compound & space group & system & functional & remark & result & measured \\
\hline
Al1 As1 In3 P3 & Amm2 & - & MS0 & - & calculated minimum direct band gap 1.387 eV & - \\
ordered CaSe0.8Te0.2 & I4/m & under biaxial strain of -1% in the (001) plane & PET-OMAD-S+D3(BJ) (machine-learned potential) & - & mean atomic volume 25 Å^3/atom & - \\
Cd4 Mg1 S6 Zn1 & P3m1 & - & HSE & - & calculated VBM–CBM gap 2.5 eV & - \\
Bi1 Li1 O6 Sc2 & R3 & - & MACE-MPA-0+D3(BJ) (machine-learned potential) & - & elastic tensor component C44 52.90 GPa; Poisson's ratio (Voigt–Reuss–Hill average) 0.292; longitudinal sound speed in the polycrystalline material 5.899 km s⁻¹; vt (polycrystal) 3.198 km s⁻¹; θD from the mean sound velocity 460.3 K & - \\
HfNi2Si2 & I4/mmm & at 20 GPa & r²SCAN & - & mean atomic volume 12 Å^3/atom & - \\
Pb1 Si1 Sn2 & P3m1 & - & HSE03 & - & calculated VBM–CBM gap 0.0 eV & - \\
B1 Mg3 N3 & P4/mmm & under biaxial strain of +2% in the (001) plane & DFT-LDA & - & mean atomic volume 11 Å^3/atom & unstrained B1 Mg3 N3 (P63/mmc): volume 12.46 Å³/atom (diffraction) \\
Cl2 Cs2 I2 Sn1 & I4/mmm & under biaxial strain of +1.6% in the (100) plane & GGA-PBEsol & - & E_strain 2.006 meV atom⁻¹; ⟨σ∥⟩ (tension positive) 0.503 GPa & - \\
Mo2SSe2Te & Pm & -2% biaxial strain in the (001) plane & SevenNet-l3i5+D3(BJ) (machine-learned potential) & without LO-TO splitting & ω_max(Γ) 383 1/cm & - \\
Ge2 O6 Ti1 & P-31m & - & rigid-ion Morse (force field) & - & mean atomic volume 10 Å^3/atom & - \\
α-Li3BN2 & - & at 10 GPa & HSE & without LO-TO splitting & ω_max(Γ) 1806 1/cm & - \\
Cu1 Sn1 Ta6 & Pm-3 & - & r²SCAN & - & mean atomic volume 18 Å^3/atom & - \\
Co1 Ni4 Ru3 & P4/mmm & - & r²SCAN & doubtful: the cell isn't fully relaxed & net spin moment 0.5 μ_B/atom & - \\
BaNiGe & P4/nmm & - & WC & - & density of states N(E) averaged over approximately EF ± 0.2 eV 0.730 states/eV per atom & - \\
N5 Ta2 Ti2 V1 & P-6m2 & - & HSE & doubtful: it includes the strain energy of another functional's geometry & ΔHf -1.3 eV/atom & - \\
Be3 Mg2 S1 Te4 & R3m & - & r²SCAN & - & CBM effective mass 0.32 m0 & - \\